{"formula": "Y5Ge3", "sg": "P63/mcm", "case": "Bi_Y (8-fold site), substitution level 1/20", "xc": "r²SCAN", "a [Å]": 8.549, "cell parameter along the c axis [Å]": 6.373, "average distance from the impurity site to the 8 nearest atoms [Å]": 3.186, "relative change in mean atomic volume [%]": 0.132}
{"formula": "In5GaAs4Sb2", "sg": "Pmm2", "xc": "r²SCAN", "a [Å]": 4.374, "unit-cell parameter b [Å]": 4.382, "cell parameter along the c axis [Å]": 18.56}
{"formula": "Hf2TaPt9", "sg": "P4/mmm", "case": "Mo_Hf, substitution level 1/4", "xc": "r²SCAN", "a [Å]": 3.991, "cell parameter along the c axis [Å]": 11.96, "average distance from the impurity site to the 12 nearest atoms [Å]": 2.838, "relative change in mean atomic volume [%]": -0.390}
{"formula": "MgPt6Sn", "sg": "P4/mmm", "xc": "r²SCAN", "a [Å]": 3.972, "cell parameter along the c axis [Å]": 7.970}
{"formula": "Zr5Sn3C", "sg": "P63/mcm", "lab value": "a = 8.427, c = 5.8 Å (diffraction)", "xc": "r²SCAN", "a [Å]": 8.479, "cell parameter along the c axis [Å]": 5.851}
{"formula": "ZrNbTe4", "sg": "C2/m", "xc": "r2SCAN+D3(BJ)", "a [Å]": 15.06, "unit-cell parameter b [Å]": 3.817, "cell parameter along the c axis [Å]": 6.620, "density [g cm⁻³]": 6.740, "average distance from each atom to its closest neighbor [Å]": 2.832, "β angle of the conventional unit cell [deg]": 116.0}
{"formula": "NaOsO3", "sg": "Pnma", "lab value": "a = 5.338, b = 5.383, c = 7.582 Å (orthorhombic perovskite, single crystal, Pbnm setting, single-crystal XRD, on the paper's own axes)", "xc": "r²SCAN", "a [Å]": 5.371, "unit-cell parameter b [Å]": 7.537, "cell parameter along the c axis [Å]": 5.307, "density [g cm⁻³]": 8.077, "average distance from each atom to its closest neighbor [Å]": 2.002, "shortest interatomic distance d_min [Å]": 1.931}
{"formula": "Hf2ZrSeTe5", "sg": "P3m1", "case": "Bi_Hf (next to 6 Te), substitution level 1/8", "xc": "r2SCAN+D3(BJ)", "a [Å]": 3.971, "cell parameter along the c axis [Å]": 20.06, "average distance from the impurity site to the 6 nearest atoms [Å]": 3.031, "relative change in mean atomic volume [%]": 1.908}
{"formula": "SrAg2Te2", "sg": "I4/mmm", "xc": "HSE06", "a [Å]": 4.300, "cell parameter along the c axis [Å]": 15.12, "density [g cm⁻³]": 6.632, "average distance from each atom to its closest neighbor [Å]": 3.039, "mean separation ⟨d⟩ between tellurium and its 4 closest neighbors [Å]": 2.913}
{"formula": "ScPb2BiO6", "sg": "P21/c", "case": "Sn_Bi, substitution level 1/4", "xc": "r²SCAN", "a [Å]": 5.788, "unit-cell parameter b [Å]": 5.831, "cell parameter along the c axis [Å]": 10.05, "average distance from the impurity site to the 6 nearest atoms [Å]": 2.079, "relative change in mean atomic volume [%]": -1.244}
{"formula": "Nb2CN", "sg": "P3m1", "xc": "r²SCAN", "a [Å]": 3.125, "cell parameter along the c axis [Å]": 10.60}
{"formula": "D03 Mn3Si", "case": "Cu_Si, substitution level 1/8", "xc": "r²SCAN", "remark": "doubtful: the cells may be in different spin or electronic states, so their differences needn't come from the stated change", "a [Å]": 5.890, "average distance from the impurity site to the 8 nearest atoms [Å]": 2.622, "relative change in mean atomic volume [%]": 18.27}
{"formula": "Pb2Si7C", "sg": "Cm", "xc": "r²SCAN", "a [Å]": 6.783, "unit-cell parameter b [Å]": 3.915, "cell parameter along the c axis [Å]": 16.32, "density [g cm⁻³]": 4.822, "average distance from each atom to its closest neighbor [Å]": 2.283, "mean separation ⟨d⟩ between lead and its 4 closest neighbors [Å]": 2.522}
{"formula": "ZrIr2Zn", "sg": "Fm-3m", "xc": "r²SCAN", "a [Å]": 6.303}
{"formula": "T-YNbO4", "case": "Sb_Y, substitution level 1/8", "xc": "HSE06", "a [Å]": 5.193, "cell parameter along the c axis [Å]": 10.99, "relative change in mean atomic volume [%]": 0.345}
{"formula": "Cd5HgTe6", "sg": "R3", "xc": "r²SCAN", "a [Å]": 8.023, "cell parameter along the c axis [Å]": 22.81}
{"formula": "NpSi2", "sg": "C2/c", "case": "Ta_Np, substitution level 1/8", "xc": "PBEsol", "a [Å]": 5.416, "unit-cell parameter b [Å]": 5.411, "cell parameter along the c axis [Å]": 7.527, "average distance from the impurity site to the 12 nearest atoms [Å]": 2.928, "relative change in mean atomic volume [%]": -2.378}
{"formula": "SnO2", "sg": "P42/nmc", "lab value": "SnO2 (tetragonal, hexagonal or orthorhombic): density 6.95 g/cm³", "xc": "HSE06", "a [Å]": 3.535, "cell parameter along the c axis [Å]": 5.454, "density [g cm⁻³]": 7.342, "average distance from each atom to its closest neighbor [Å]": 2.006, "mean separation ⟨d⟩ between tin and its 4 closest neighbors [Å]": 2.006}
{"formula": "InSeS", "sg": "P21/c", "xc": "r²SCAN", "a [Å]": 5.465, "unit-cell parameter b [Å]": 8.684, "cell parameter along the c axis [Å]": 6.717}
{"formula": "stibnite Sb2S3", "sg": "Pnma", "lab value": "a = 11.33, b = 3.83, c = 11.25 Å (diffraction, on the paper's own axes)", "xc": "HSE06+D3", "a [Å]": 11.54, "unit-cell parameter b [Å]": 3.811, "cell parameter along the c axis [Å]": 11.23}
{"formula": "Lu2Ge2O7", "sg": "C2/m", "xc": "r²SCAN", "a [Å]": 6.861, "unit-cell parameter b [Å]": 8.991, "cell parameter along the c axis [Å]": 4.953}
{"formula": "V9Te8", "sg": "P1", "xc": "r²SCAN", "a [Å]": 7.121, "unit-cell parameter b [Å]": 7.210, "cell parameter along the c axis [Å]": 7.571}
{"formula": "Pt2Si3", "sg": "P63/mmc", "case": "Au_Pt, substitution level 1/16", "xc": "r²SCAN", "a [Å]": 3.923, "cell parameter along the c axis [Å]": 12.01, "average distance from the impurity site to the 8 nearest atoms [Å]": 2.611, "relative change in mean atomic volume [%]": 0.664}
{"formula": "Ga3AlN2P2", "sg": "Amm2", "xc": "r²SCAN", "a [Å]": 3.505, "unit-cell parameter b [Å]": 7.063, "cell parameter along the c axis [Å]": 9.877}